Calculated properties

TaZn5 (P-62m) / PBEsol (remark: without LO-TO splitting) / top optical phonon 266 cm-1
Cd3Se2Te (Imm2) / HSE06 / density 5.562 g/cm³ / mean distance to the nearest neighbour 2.688 Å / lattice constant a 4.446 Å / lattice constant b 13.34 Å / lattice constant c 6.272 Å / mean distance from the Cd site to its 4 nearest neighbours 2.722 Å
orthorhombic HfZr₂C (Cmmm) / r²SCAN / density 8.267 g/cm³ / mean distance to the nearest neighbour 2.270 Å / lattice constant a 4.628 Å / lattice constant b 9.824 Å / lattice constant c 3.296 Å / mean distance from the Zr site to its 2 nearest neighbours 2.255 Å
rhombohedral GdScO₂ (R3̄m) / SevenNet-l3i5 (machine-learned potential) (remark: without LO-TO splitting) / top optical phonon 585 cm-1
hexagonal ScP (P6₃/mmc) / HSE06 (remark: doubtful: it includes the strain energy of another functional's geometry) / energy of formation -1.66 eV/atom; vs experiment: ScP (Fm-3m): formation enthalpy -343 kJ/mol (298 K, Knudsen effusion at 1767-2209 K)
TiSi2C3 (P3m1), at 5 GPa / HSE06 / calculated smallest direct gap 2.015 eV
rhombohedral CsTlZrBr₆ (R3) / LDA / volume 30.9 Å³/atom
orthorhombic In₅As₃SO₂ (Pmm2) / r²SCAN / lattice constant a 3.966 Å / lattice constant b 12.54 Å / lattice constant c 5.810 Å / density 4.957 g/cm³ / mean distance to the nearest neighbour 2.321 Å / shortest distance from As to its first shell of neighbours 2.574 Å